Relaxed structures from a DFT study of Co on Bi's site in Bi2Se3 (R-3m)

They can include metastable forms and reference structures, such as a clean host or a free molecule. Learned potentials proposed many of the starting structures, and made any amorphous part.

A periodic cell (Bi37CoSe57, charge +2), relaxed in r2SCAN+rVV10:
95
Lattice="-4.1447 9.5717 -9.76 -14.5063 3.5894 0 -4.1447 11.9646 9.76" pbc="T T T"
Se -4.159 9.577 -9.751
Bi -8.307 11.88 -7.823
Bi -16.576 11.958 -7.811
Bi -12.452 11.959 -7.818
Se -4.138 7.175 -6.257
Se -10.385 10.736 -6.266
Se -6.223 10.747 -6.256
Se -14.51 10.757 -6.26
Se -8.308 14.294 -6.313
Se -16.567 14.359 -6.26
Se -12.385 14.386 -6.288
Se -10.372 5.978 -3.495
Se -6.219 5.976 -3.497
Se -16.584 9.559 -3.495
Se -12.439 9.555 -3.49
Se -8.31 9.581 -3.496
Se -4.134 9.566 -3.519
Se -14.45 13.151 -3.51
Se -6.224 13.151 -3.478
Se -16.566 16.745 -3.509
Se -12.453 16.717 -3.459
Se -10.314 13.118 -3.431
Se -8.359 16.711 -3.426
Bi -4.153 4.794 -1.971
Bi -6.217 8.377 -1.96
Bi -12.501 11.918 -1.969
Bi -16.605 11.952 -1.951
Bi -8.262 11.959 -1.956
Bi -14.527 15.589 -1.987
Bi -12.446 4.778 -1.921
Bi -8.302 4.779 -1.935
Bi -14.512 8.348 -1.931
Bi -10.351 8.333 -1.939
Bi -18.653 15.526 -1.925
Bi -6.206 15.548 -1.889
Bi -10.321 15.553 -1.876
Bi -16.584 19.16 -1.95
Bi -12.439 19.153 -1.914
Bi -8.294 19.165 -1.9
Se -10.361 3.591 0.007
Se -6.215 3.611 0.013
Se -2.086 3.61 0.022
Se -12.444 7.179 0.013
Se -8.277 7.19 -0.007
Se -14.508 10.752 -0.007
Se -8.338 14.344 0.015
Se -14.508 17.939 -0.044
Se -10.386 17.918 0.02
Se -18.655 17.952 -0.035
Se -20.744 21.526 0.01
Se -16.581 21.535 -0.008
Se -12.449 21.507 -0.002
Se -4.135 7.474 0.07
Se -5.978 10.616 0.137
Se -10.26 10.717 0.132
Se -16.806 14.2 0.142
Se -12.57 14.271 0.142
Co -4.146 9.658 1.455
Bi -6.164 5.918 1.837
Bi -16.697 9.521 1.846
Bi -10.36 5.981 1.934
Bi -8.413 9.63 1.854
Bi -6.2 13.104 1.869
Bi -14.44 13.239 1.879
Bi -16.596 16.698 1.863
Bi -14.553 20.311 1.941
Bi -14.512 5.984 1.959
Bi -12.523 9.562 1.971
Bi -10.347 13.198 2.043
Bi -8.261 16.738 1.963
Bi -12.43 16.806 1.987
Bi -18.662 20.314 1.956
Bi -10.357 20.327 1.95
Se -18.653 15.152 3.021
Se -5.357 8.513 3.187
Se -17.519 12.081 3.223
Se -14.587 8.397 3.499
Se -10.373 8.395 3.477
Se -12.474 11.984 3.507
Se -8.274 11.954 3.494
Se -6.192 15.501 3.494
Se -14.526 15.554 3.475
Se -10.367 15.591 3.543
Se -16.616 19.086 3.489
Se -12.45 19.164 3.519
Se -14.567 10.777 6.263
Se -10.361 10.787 6.26
Se -6.211 10.768 6.267
Se -16.611 14.344 6.275
Se -12.452 14.352 6.278
Se -8.296 14.398 6.289
Se -18.659 17.91 6.268
Bi -10.383 13.144 7.828
Bi -6.22 13.138 7.82
Bi -14.527 13.167 7.835

A periodic cell (Bi37CoSe57, charge -1, atomic moments summing to 2.8 μB), relaxed in r2SCAN+rVV10:
95
Lattice="-4.1447 9.5717 -9.76 -14.5063 3.5894 0 -4.1447 11.9646 9.76" pbc="T T T"
Se -4.144 9.568 -9.757
Bi -16.576 11.971 -7.831
Bi -12.425 11.999 -7.823
Bi -8.286 11.979 -7.832
Se -4.141 7.174 -6.276
Se -14.5 10.78 -6.272
Se -10.359 10.78 -6.275
Se -6.215 10.775 -6.279
Se -16.576 14.366 -6.277
Se -12.407 14.4 -6.285
Se -8.278 14.378 -6.281
Se -10.361 5.979 -3.492
Se -6.211 5.987 -3.49
Se -16.569 9.589 -3.482
Se -12.427 9.576 -3.498
Se -8.276 9.566 -3.491
Se -4.13 9.576 -3.482
Se -14.52 13.176 -3.466
Se -10.374 13.172 -3.493
Se -6.196 13.155 -3.482
Se -16.574 16.741 -3.463
Se -8.304 16.744 -3.491
Se -12.501 16.717 -3.443
Bi -12.435 4.785 -1.932
Bi -8.277 4.788 -1.939
Bi -4.132 4.834 -1.897
Bi -14.496 8.375 -1.935
Bi -10.35 8.381 -1.94
Bi -6.196 8.38 -1.921
Bi -8.241 11.94 -1.897
Bi -16.58 11.963 -1.897
Bi -12.41 11.972 -1.937
Bi -18.657 15.543 -1.898
Bi -14.524 15.545 -1.907
Bi -10.361 15.517 -1.917
Bi -6.223 15.556 -1.937
Bi -12.448 19.143 -1.91
Bi -8.3 19.137 -1.933
Bi -16.579 19.154 -1.924
Se -10.359 3.587 -0.006
Se -6.212 3.589 -0.013
Se -2.068 3.58 -0.015
Se -12.431 7.18 -0.011
Se -8.285 7.175 -0.021
Se -4.137 7.163 -0.036
Se -14.493 10.76 -0.002
Se -10.354 10.769 -0.013
Se -6.223 10.775 -0.039
Se -12.431 14.348 0.008
Se -8.295 14.356 -0.007
Se -10.367 17.943 0.015
Se -18.652 17.952 0
Se -14.513 17.951 0.01
Se -20.724 21.532 0.002
Se -16.58 21.542 0.008
Se -12.437 21.536 0.002
Se -16.86 14.189 0.222
Bi -14.504 5.996 1.925
Bi -10.337 5.994 1.941
Bi -6.142 6.063 1.896
Bi -16.589 9.626 1.915
Bi -12.406 9.565 1.941
Bi -8.184 9.586 1.897
Bi -14.565 13.146 1.941
Bi -10.366 13.142 1.935
Bi -6.178 13.102 1.924
Bi -16.616 16.696 1.943
Bi -12.446 16.739 1.935
Bi -8.282 16.731 1.933
Bi -18.649 20.338 1.941
Bi -14.526 20.333 1.936
Bi -10.361 20.332 1.929
Co -3.918 9.694 2.157
Se -5.898 8.554 3.182
Se -16.694 12.033 3.383
Se -18.646 15.407 3.384
Se -14.506 8.393 3.474
Se -10.312 8.378 3.476
Se -8.269 11.947 3.48
Se -12.441 11.955 3.488
Se -14.523 15.539 3.496
Se -10.365 15.542 3.487
Se -6.211 15.527 3.481
Se -16.59 19.128 3.491
Se -12.44 19.139 3.487
Se -6.227 10.736 6.269
Se -14.51 10.771 6.27
Se -10.361 10.759 6.274
Se -8.287 14.333 6.262
Se -16.585 14.35 6.274
Se -12.434 14.353 6.264
Se -18.649 17.939 6.263
Bi -14.504 13.164 7.831
Bi -10.344 13.175 7.818
Bi -6.23 13.161 7.808

A periodic cell (Bi37CoSe57, charge +3, atomic moments summing to 0.7 μB), relaxed in r2SCAN+rVV10 with forces of up to 0.14 eV/Å left:
95
Lattice="-4.1447 9.5717 -9.76 -14.5063 3.5894 0 -4.1447 11.9646 9.76" pbc="T T T"
Bi -8.307 11.886 -7.819
Bi -16.576 11.962 -7.811
Bi -12.453 11.959 -7.815
Se -4.139 7.186 -6.254
Se -10.385 10.737 -6.263
Se -14.51 10.758 -6.258
Se -6.223 10.751 -6.256
Se -8.303 14.298 -6.317
Se -16.566 14.36 -6.263
Se -12.382 14.385 -6.291
Se -10.375 5.984 -3.501
Se -6.223 5.983 -3.505
Se -16.587 9.561 -3.505
Se -12.441 9.554 -3.499
Se -8.313 9.583 -3.507
Se -4.133 9.572 -3.527
Se -14.441 13.15 -3.519
Se -6.2 13.142 -3.478
Se -16.589 16.73 -3.504
Se -12.468 16.712 -3.459
Se -10.297 13.116 -3.435
Se -8.359 16.712 -3.431
Bi -4.156 4.798 -1.975
Bi -6.219 8.372 -1.971
Bi -16.605 11.947 -1.963
Bi -12.501 11.914 -1.973
Bi -8.261 11.955 -1.969
Bi -14.521 15.582 -1.991
Bi -12.45 4.778 -1.931
Bi -8.31 4.782 -1.94
Bi -14.511 8.35 -1.935
Bi -10.354 8.334 -1.943
Bi -18.65 15.516 -1.925
Bi -10.315 15.556 -1.877
Bi -6.198 15.553 -1.89
Bi -16.59 19.164 -1.946
Bi -12.442 19.158 -1.915
Bi -8.294 19.165 -1.909
Se -0.016 0.007 0.004
Se -10.362 3.595 0.003
Se -6.217 3.618 0.012
Se -2.09 3.613 0.018
Se -12.444 7.184 0.009
Se -8.275 7.197 -0.01
Se -14.504 10.76 -0.017
Se -8.339 14.349 0.016
Se -14.512 17.938 -0.043
Se -10.384 17.917 0.019
Se -18.657 17.955 -0.034
Se -20.742 21.523 0.005
Se -16.586 21.531 -0.016
Se -12.456 21.507 -0.009
Se -4.136 7.471 0.051
Se -10.249 10.721 0.135
Se -12.577 14.274 0.146
Se -5.968 10.602 0.175
Se -16.828 14.185 0.175
Co -4.15 9.692 1.451
Bi -6.167 5.914 1.828
Bi -16.694 9.518 1.832
Bi -10.361 5.975 1.928
Bi -8.431 9.62 1.875
Bi -6.21 13.116 1.87
Bi -14.42 13.233 1.908
Bi -16.584 16.708 1.863
Bi -14.547 20.317 1.939
Bi -14.514 5.983 1.955
Bi -12.529 9.56 1.96
Bi -10.341 13.206 2.038
Bi -8.266 16.748 1.965
Bi -12.426 16.813 1.985
Bi -18.662 20.318 1.951
Bi -10.357 20.337 1.95
Se -18.655 15.162 3.019
Se -5.343 8.519 3.19
Se -17.513 12.09 3.217
Se -14.591 8.4 3.49
Se -10.396 8.387 3.485
Se -12.46 11.983 3.514
Se -8.273 11.963 3.496
Se -6.194 15.502 3.495
Se -14.526 15.564 3.479
Se -10.367 15.6 3.544
Se -16.615 19.084 3.487
Se -12.45 19.173 3.519
Se -14.564 10.779 6.257
Se -10.364 10.785 6.256
Se -6.214 10.768 6.259
Se -16.615 14.347 6.263
Se -12.456 14.36 6.267
Se -8.299 14.402 6.281
Se -18.662 17.914 6.258
Bi -10.386 13.146 7.815
Bi -6.222 13.139 7.807
Bi -14.529 13.17 7.823

A periodic cell (Bi19CoSe30, charge +2), relaxed in r2SCAN+rVV10 with forces of up to 0.11 eV/Å left:
50
Lattice="-10.3616 3.5894 0 -4.1447 -4.7858 -9.76 -6.217 -5.9823 9.76" pbc="T T T"
Se -4.162 -4.786 -9.737
Bi -12.401 -2.471 -7.801
Bi -8.274 -2.446 -7.803
Se -10.314 -3.691 -6.28
Se -14.501 -3.597 -6.257
Se -6.204 -3.617 -6.256
Se -12.463 -0.094 -6.227
Se -16.592 -4.844 -3.48
Se -8.292 -4.816 -3.472
Se -14.494 -1.257 -3.475
Se -10.254 -1.267 -3.46
Se -12.441 -4.782 -3.423
Se -6.167 -1.234 -3.403
Bi -4.142 -2.48 -1.954
Bi -10.223 1.211 -2.024
Bi -14.521 -5.962 -1.927
Bi -10.327 -5.962 -1.859
Bi -6.23 -6.041 -1.943
Bi -12.429 -2.418 -1.897
Bi -8.287 -2.436 -1.931
Bi -18.637 -5.937 -1.837
Se -12.426 -7.249 -0.012
Se -8.266 -7.196 0.017
Se -5.724 -3.69 0.012
Se -8.362 -0.004 -0.042
Se -4.11 -0.021 0.004
Se -16.572 -7.123 0.08
Se -10.297 -3.603 0.074
Se -14.527 -3.197 0.201
Se -12.592 -0.122 0.185
Co -14.306 -1.086 1.411
Bi -10.401 -8.4 1.948
Bi -12.571 -4.687 1.868
Bi -6.155 -1.288 1.878
Bi -10.392 -1.192 1.95
Bi -2.028 -1.245 1.914
Bi -16.653 -4.841 2.133
Bi -8.401 -4.829 2.157
Se -4.15 -2.92 3.013
Se -12.927 -2.137 3.048
Se -14.492 -5.992 3.511
Se -10.484 -5.902 3.52
Se -8.301 -2.394 3.509
Se -6.612 -6.198 4.065
Se -7.968 -6.996 5.865
Se -14.438 -3.639 6.322
Se -10.389 -3.504 6.321
Se -6.155 -3.511 6.302
Bi -8.201 -4.676 7.802
Bi -12.364 -4.803 7.944

A periodic cell (Bi19CoSe30, charge -1, atomic moments summing to 2.8 μB), relaxed in r2SCAN+rVV10:
50
Lattice="-10.3616 3.5894 0 -4.1447 -4.7858 -9.76 -6.217 -5.9823 9.76" pbc="T T T"
Bi -12.418 -2.37 -7.83
Bi -8.274 -2.374 -7.831
Se -14.506 -3.566 -6.292
Se -10.333 -3.574 -6.295
Se -6.215 -3.573 -6.292
Se -12.398 0.051 -6.294
Se -16.579 -4.771 -3.468
Se -12.432 -4.771 -3.468
Se -14.486 -1.195 -3.47
Se -6.208 -1.2 -3.457
Se -8.274 -4.781 -3.449
Se -10.294 -1.216 -3.413
Bi -18.662 -5.967 -1.928
Bi -10.362 -5.969 -1.923
Bi -6.191 -5.965 -1.908
Bi -14.51 -5.928 -1.899
Bi -12.419 -2.382 -1.885
Bi -8.244 -2.387 -1.882
Bi -4.124 -2.389 -1.91
Bi -10.375 1.208 -1.86
Se -10.35 -10.744 -0.005
Se -16.577 -7.165 -0.011
Se -12.422 -7.167 -0.014
Se -8.283 -7.167 -0.007
Se -14.486 -3.566 -0.023
Se -10.346 -3.575 -0.007
Se -8.284 0.017 0.002
Se -4.136 0.024 -0.009
Se -5.994 -3.68 0.133
Se -12.524 -0.037 0.061
Bi -10.351 -8.335 1.949
Bi -8.205 -4.763 1.938
Bi -16.519 -4.697 1.92
Bi -12.45 -4.705 1.908
Bi -10.42 -1.177 1.915
Bi -6.186 -1.238 1.93
Bi -2.093 -1.224 1.916
Co -14.548 -1.063 1.972
Se -12.685 -2.223 3.206
Se -5.984 -5.833 3.275
Se -4.128 -2.533 3.315
Se -14.484 -5.936 3.471
Se -10.335 -5.929 3.466
Se -8.286 -2.377 3.472
Se -8.257 -7.177 6.289
Se -14.539 -3.595 6.302
Se -10.385 -3.584 6.268
Se -6.216 -3.574 6.271
Bi -12.443 -4.752 7.829
Bi -8.304 -4.753 7.807

A periodic cell (Bi19CoSe30, charge -1, atomic moments summing to 2.8 μB), relaxed in r2SCAN+rVV10:
50
Lattice="-10.3616 3.5894 0 -4.1447 -4.7858 -9.76 -6.217 -5.9823 9.76" pbc="T T T"
Bi -12.44 -2.404 -7.822
Bi -8.298 -2.41 -7.825
Se -14.533 -3.602 -6.293
Se -10.359 -3.611 -6.294
Se -6.248 -3.612 -6.288
Se -12.431 0.019 -6.288
Se -16.6 -4.803 -3.46
Se -12.465 -4.806 -3.463
Se -8.303 -4.816 -3.459
Se -14.52 -1.221 -3.474
Se -6.233 -1.213 -3.463
Se -10.339 -1.238 -3.426
Bi -18.687 -6.002 -1.922
Bi -14.534 -5.954 -1.888
Bi -10.382 -6 -1.92
Bi -6.22 -5.993 -1.906
Bi -12.448 -2.409 -1.894
Bi -8.265 -2.423 -1.884
Bi -4.153 -2.407 -1.925
Bi -10.403 1.168 -1.876
Se -16.607 -7.191 -0.004
Se -12.447 -7.193 -0.007
Se -8.313 -7.199 -0.003
Se -10.371 -3.6 -0.012
Se -14.516 -3.488 0.05
Se -12.546 -0.065 0.05
Se -8.307 -0.011 -0.007
Se -4.16 -0.003 -0.007
Se -0.02 -0.002 -0.001
Se -6.09 -3.667 0.072
Bi -8.231 -4.797 1.933
Bi -16.545 -4.729 1.93
Bi -12.465 -4.738 1.925
Bi -6.206 -1.286 1.921
Bi -2.122 -1.275 1.911
Co -14.533 -1.196 1.905
Bi -10.439 -1.218 1.92
Bi -10.383 -8.374 1.956
Se -12.678 -2.267 3.238
Se -6.003 -5.86 3.263
Se -4.156 -2.651 3.254
Se -14.507 -5.964 3.479
Se -10.356 -5.955 3.475
Se -8.307 -2.409 3.469
Se -8.286 -7.193 6.285
Se -14.56 -3.622 6.3
Se -10.404 -3.562 6.295
Se -6.238 -3.603 6.278
Bi -12.474 -4.779 7.841
Bi -8.318 -4.779 7.826

A periodic cell (Bi19CoSe30, charge +3, net moment 1 μB), relaxed in HSE06 with forces of up to 0.13 eV/Å left:
50
Lattice="-10.3616 3.5894 0 -4.1447 -4.7858 -9.76 -6.217 -5.9823 9.76" pbc="T T T"
Bi -8.271 -2.472 -7.811
Bi -12.358 -2.329 -7.747
Se -10.337 -3.624 -6.282
Se -6.206 -3.644 -6.309
Se -14.513 -3.515 -6.282
Se -12.361 0.098 -6.292
Se -8.31 -4.762 -3.453
Se -16.613 -4.78 -3.444
Se -12.508 -4.801 -3.433
Se -14.497 -1.2 -3.442
Se -10.286 -1.23 -3.418
Se -6.177 -1.189 -3.414
Bi -8.29 -2.412 -1.962
Bi -10.375 -6.005 -1.922
Bi -6.253 -5.987 -1.905
Bi -18.684 -5.937 -1.884
Bi -14.549 -5.937 -1.924
Bi -12.522 -2.392 -1.947
Bi -4.125 -2.397 -1.865
Bi -10.382 1.198 -1.912
Se -10.403 -10.748 -0.004
Se -8.296 -7.175 -0.008
Se -12.441 -7.134 0.021
Se -4.139 0.006 -0.018
Se -16.612 -7.139 0.061
Se -10.234 -3.624 0.128
Se -14.493 -3.273 0.081
Se -5.932 -3.727 0.162
Se -12.645 -0.164 0.187
Se -8.419 -0.037 0.166
Co -14.486 -1.082 1.486
Bi -16.497 -4.827 1.856
Bi -12.568 -4.844 1.871
Bi -8.452 -4.694 1.866
Bi -6.141 -1.3 1.9
Bi -2.056 -1.253 1.878
Bi -10.241 -1.038 1.906
Bi -10.362 -8.35 1.954
Se -4.105 -2.799 3.062
Se -15.678 -2.224 3.219
Se -13.361 -2.279 3.252
Se -14.514 -6.037 3.44
Se -10.423 -5.904 3.436
Se -8.25 -2.362 3.434
Se -8.236 -7.174 6.315
Se -6.229 -3.586 6.309
Se -10.454 -3.526 6.339
Se -14.573 -3.65 6.404
Bi -12.39 -4.779 7.846
Bi -8.254 -4.802 7.863

A periodic cell (Bi19CoSe30, charge +3, net moment 1 μB), relaxed in HSE06 with forces of up to 0.14 eV/Å left:
50
Lattice="-10.3616 3.5894 0 -4.1447 -4.7858 -9.76 -6.217 -5.9823 9.76" pbc="T T T"
Bi -8.271 -2.479 -7.792
Bi -12.363 -2.342 -7.74
Se -10.333 -3.612 -6.261
Se -6.198 -3.603 -6.273
Se -14.476 -3.511 -6.261
Se -12.378 0.068 -6.272
Se -16.618 -4.762 -3.454
Se -8.306 -4.783 -3.46
Se -14.477 -1.2 -3.457
Se -12.475 -4.772 -3.428
Se -10.287 -1.228 -3.427
Se -6.199 -1.183 -3.429
Bi -12.515 -2.384 -1.951
Bi -8.294 -2.421 -1.969
Bi -10.364 -6.003 -1.907
Bi -6.241 -5.986 -1.919
Bi -18.679 -5.936 -1.886
Bi -14.54 -5.937 -1.948
Bi -4.133 -2.391 -1.886
Bi -10.383 1.201 -1.915
Se -10.396 -10.736 -0.019
Se -8.289 -7.167 -0.012
Se -12.441 -7.139 0.021
Se -14.49 -3.378 0.04
Se -4.14 -0.004 -0.02
Se -16.588 -7.101 0.069
Se -10.248 -3.625 0.141
Se -5.994 -3.699 0.157
Se -12.605 -0.103 0.165
Se -8.431 -0.041 0.155
Co -14.485 -1.116 1.451
Bi -12.57 -4.907 1.844
Bi -16.527 -4.869 1.852
Bi -8.464 -4.678 1.879
Bi -6.183 -1.241 1.894
Bi -2.023 -1.194 1.886
Bi -10.242 -1.026 1.927
Bi -10.355 -8.373 1.957
Se -4.12 -2.712 3.072
Se -13.372 -2.349 3.294
Se -15.655 -2.234 3.318
Se -14.528 -6.054 3.443
Se -10.428 -5.926 3.434
Se -8.28 -2.343 3.451
Se -8.246 -7.166 6.302
Se -10.456 -3.558 6.317
Se -6.222 -3.575 6.306
Se -14.568 -3.661 6.394
Bi -12.382 -4.796 7.826
Bi -8.249 -4.811 7.848

A periodic cell (Bi19CoSe30, charge +2), relaxed in HSE06:
50
Lattice="-10.3616 3.5894 0 -4.1447 -4.7858 -9.76 -6.217 -5.9823 9.76" pbc="T T T"
Bi -8.274 -2.473 -7.794
Bi -12.363 -2.337 -7.75
Se -10.331 -3.618 -6.286
Se -6.214 -3.625 -6.285
Se -14.483 -3.53 -6.281
Se -12.375 0.082 -6.286
Se -14.472 -1.209 -3.457
Se -16.594 -4.787 -3.437
Se -12.482 -4.802 -3.415
Se -8.306 -4.765 -3.441
Se -10.3 -1.222 -3.41
Se -6.205 -1.181 -3.417
Bi -8.293 -2.4 -1.96
Bi -10.369 -6.01 -1.906
Bi -6.236 -5.986 -1.907
Bi -18.673 -5.947 -1.876
Bi -14.542 -5.949 -1.923
Bi -12.513 -2.378 -1.937
Bi -4.136 -2.393 -1.876
Bi -10.378 1.227 -1.904
Se -10.383 -10.734 -0.011
Se -8.283 -7.175 0.004
Se -12.434 -7.137 0.03
Se -4.137 -0.008 -0.017
Se -16.597 -7.137 0.06
Se -10.238 -3.635 0.135
Se -14.497 -3.286 0.101
Se -8.436 -0.036 0.149
Se -5.95 -3.727 0.151
Se -12.654 -0.155 0.169
Co -14.492 -1.111 1.474
Bi -16.501 -4.824 1.857
Bi -12.574 -4.845 1.873
Bi -8.433 -4.678 1.862
Bi -6.141 -1.288 1.888
Bi -2.061 -1.247 1.889
Bi -10.259 -1.025 1.894
Bi -10.366 -8.369 1.962
Se -4.118 -2.804 3.03
Se -13.365 -2.289 3.243
Se -15.687 -2.243 3.208
Se -14.519 -6.031 3.445
Se -10.412 -5.906 3.421
Se -8.286 -2.353 3.413
Se -8.247 -7.154 6.316
Se -6.226 -3.585 6.316
Se -10.455 -3.541 6.34
Se -14.56 -3.651 6.386
Bi -12.401 -4.774 7.85
Bi -8.245 -4.795 7.869

A periodic cell (Bi19CoSe30, charge +1, net moment 1 μB), relaxed in HSE06:
50
Lattice="-10.3616 3.5894 0 -4.1447 -4.7858 -9.76 -6.217 -5.9823 9.76" pbc="T T T"
Se -4.173 -4.777 -9.745
Bi -12.406 -2.395 -7.8
Bi -8.278 -2.411 -7.8
Se -14.524 -3.589 -6.327
Se -10.337 -3.624 -6.308
Se -6.23 -3.62 -6.301
Se -12.393 0.049 -6.291
Se -16.59 -4.793 -3.426
Se -12.456 -4.794 -3.407
Se -8.267 -4.793 -3.422
Se -14.493 -1.2 -3.438
Se -10.293 -1.224 -3.409
Se -6.206 -1.181 -3.449
Bi -18.67 -5.961 -1.884
Bi -14.532 -5.99 -1.916
Bi -10.365 -5.992 -1.88
Bi -6.216 -5.981 -1.901
Bi -12.448 -2.401 -1.88
Bi -8.286 -2.377 -1.932
Bi -4.141 -2.383 -1.906
Bi -10.345 1.243 -1.904
Se -16.585 -7.158 0.024
Se -12.429 -7.153 0.02
Se -8.287 -7.194 0.007
Se -10.329 -3.587 0.001
Se -8.311 0.005 0.007
Se -4.178 0.009 0.001
Se -5.945 -3.75 0.176
Se -14.468 -3.294 0.189
Se -12.704 -0.148 0.168
Co -14.505 -1.198 1.572
Bi -8.215 -4.758 1.917
Bi -16.529 -4.729 1.917
Bi -12.468 -4.706 1.925
Bi -6.205 -1.291 1.902
Bi -2.101 -1.289 1.899
Bi -10.451 -1.188 1.895
Bi -10.362 -8.362 1.988
Se -5.81 -5.738 3.067
Se -4.163 -2.851 3.072
Se -12.841 -2.15 3.093
Se -8.324 -2.402 3.432
Se -14.484 -5.943 3.457
Se -10.321 -5.922 3.467
Se -8.287 -7.172 6.326
Se -14.579 -3.625 6.336
Se -6.24 -3.595 6.343
Se -10.4 -3.524 6.341
Bi -12.46 -4.785 7.895
Bi -8.289 -4.763 7.889

A periodic cell (Bi19CoSe30, charge +1, net moment 1 μB), relaxed in HSE06:
50
Lattice="-10.3616 3.5894 0 -4.1447 -4.7858 -9.76 -6.217 -5.9823 9.76" pbc="T T T"
Bi -12.394 -2.383 -7.796
Bi -8.284 -2.416 -7.808
Se -14.507 -3.573 -6.311
Se -10.342 -3.613 -6.296
Se -6.233 -3.604 -6.288
Se -12.4 0.046 -6.285
Se -16.603 -4.795 -3.44
Se -12.463 -4.783 -3.423
Se -8.291 -4.797 -3.428
Se -14.503 -1.209 -3.45
Se -10.305 -1.231 -3.412
Se -6.217 -1.184 -3.428
Bi -18.669 -5.958 -1.885
Bi -14.527 -5.982 -1.918
Bi -10.376 -5.989 -1.877
Bi -6.233 -5.987 -1.928
Bi -12.443 -2.408 -1.909
Bi -8.3 -2.391 -1.913
Bi -4.146 -2.384 -1.936
Bi -10.352 1.224 -1.894
Se -12.442 -7.154 0.017
Se -8.305 -7.199 -0.003
Se -16.589 -7.145 0.028
Se -10.332 -3.585 0.015
Se -8.288 -0.012 0.032
Se -4.163 0 -0.005
Se -0.041 -0.005 0.011
Se -5.992 -3.716 0.14
Se -14.481 -3.343 0.142
Se -12.632 -0.107 0.143
Co -14.495 -1.181 1.541
Bi -8.252 -4.759 1.916
Bi -16.534 -4.745 1.911
Bi -12.457 -4.744 1.902
Bi -6.207 -1.273 1.906
Bi -2.076 -1.257 1.914
Bi -10.407 -1.184 1.905
Bi -10.363 -8.353 1.992
Se -5.841 -5.744 3.127
Se -4.147 -2.816 3.135
Se -12.793 -2.168 3.129
Se -14.492 -5.957 3.444
Se -8.307 -2.398 3.443
Se -10.338 -5.936 3.474
Se -8.262 -7.175 6.319
Se -6.238 -3.587 6.344
Se -10.41 -3.522 6.332
Se -14.568 -3.636 6.35
Bi -12.446 -4.786 7.903
Bi -8.293 -4.764 7.878

A periodic cell (Bi19CoSe30), relaxed in HSE06:
50
Lattice="-10.3616 3.5894 0 -4.1447 -4.7858 -9.76 -6.217 -5.9823 9.76" pbc="T T T"
Bi -12.411 -2.391 -7.8
Bi -8.285 -2.407 -7.81
Se -14.522 -3.591 -6.32
Se -10.345 -3.618 -6.313
Se -6.246 -3.618 -6.3
Se -12.402 0.046 -6.299
Se -16.594 -4.797 -3.419
Se -12.475 -4.795 -3.404
Se -8.293 -4.79 -3.408
Se -14.508 -1.217 -3.436
Se -10.31 -1.225 -3.393
Se -6.225 -1.194 -3.412
Bi -18.676 -5.964 -1.874
Bi -14.536 -5.992 -1.904
Bi -10.375 -5.99 -1.876
Bi -6.222 -5.983 -1.896
Bi -12.453 -2.408 -1.872
Bi -8.304 -2.38 -1.905
Bi -4.146 -2.397 -1.91
Bi -10.352 1.229 -1.88
Se -16.599 -7.171 0.021
Se -12.439 -7.171 0.016
Se -8.306 -7.201 0.004
Se -10.346 -3.585 0.007
Se -8.298 -0.005 0.023
Se -4.161 0 -0.003
Se -0.03 0 0.012
Se -5.941 -3.737 0.165
Se -14.488 -3.292 0.175
Se -12.687 -0.143 0.172
Co -14.498 -1.194 1.569
Bi -8.198 -4.775 1.921
Bi -16.518 -4.717 1.92
Bi -12.463 -4.719 1.912
Bi -6.192 -1.307 1.905
Bi -2.105 -1.291 1.906
Bi -10.451 -1.202 1.907
Bi -10.369 -8.359 1.989
Se -5.801 -5.748 3.084
Se -4.146 -2.86 3.081
Se -12.835 -2.163 3.083
Se -14.49 -5.95 3.445
Se -8.308 -2.408 3.43
Se -10.323 -5.932 3.456
Se -8.265 -7.179 6.339
Se -6.231 -3.586 6.344
Se -14.579 -3.635 6.356
Se -10.405 -3.526 6.353
Bi -12.467 -4.789 7.915
Bi -8.285 -4.767 7.884

A periodic cell (Bi19CoSe30, charge -1, net moment 3 μB), relaxed in HSE06:
50
Lattice="-10.3616 3.5894 0 -4.1447 -4.7858 -9.76 -6.217 -5.9823 9.76" pbc="T T T"
Bi -12.416 -2.371 -7.871
Bi -8.267 -2.393 -7.869
Se -10.337 -3.585 -6.355
Se -6.216 -3.591 -6.352
Se -12.412 0.031 -6.361
Se -14.509 -3.587 -6.338
Se -16.596 -4.796 -3.465
Se -12.433 -4.777 -3.464
Se -8.285 -4.802 -3.457
Se -14.517 -1.215 -3.472
Se -10.417 -1.176 -3.452
Se -6.198 -1.223 -3.466
Bi -18.676 -5.977 -1.914
Bi -10.364 -5.979 -1.944
Bi -6.213 -5.993 -1.934
Bi -14.507 -5.944 -1.904
Bi -12.433 -2.378 -1.917
Bi -8.247 -2.402 -1.891
Bi -4.15 -2.409 -1.93
Bi -10.373 1.18 -1.922
Se -14.5 -3.657 -0.065
Se -6.24 -3.556 -0.078
Se -16.581 -7.185 -0.042
Se -12.434 -7.183 -0.043
Se -8.286 -7.2 -0.04
Se -10.348 -3.586 -0.039
Se -8.286 -0.008 -0.025
Se -4.149 0.001 -0.038
Se -12.704 -0.169 0.187
Bi -10.334 -8.368 1.898
Bi -12.398 -4.752 1.888
Bi -8.183 -4.767 1.865
Bi -16.483 -4.71 1.854
Bi -10.396 -1.207 1.894
Bi -6.18 -1.236 1.878
Bi -2.086 -1.248 1.894
Co -14.245 -1.063 2.144
Se -5.911 -5.812 3.137
Se -4.123 -2.464 3.344
Se -14.469 -5.955 3.412
Se -10.305 -5.959 3.402
Se -12.479 -2.358 3.354
Se -8.265 -2.403 3.41
Se -8.279 -7.202 6.294
Se -10.374 -3.652 6.273
Se -14.591 -3.648 6.316
Se -6.227 -3.598 6.284
Bi -12.424 -4.796 7.826
Bi -8.311 -4.777 7.802
Se -16.564 -2.384 9.741
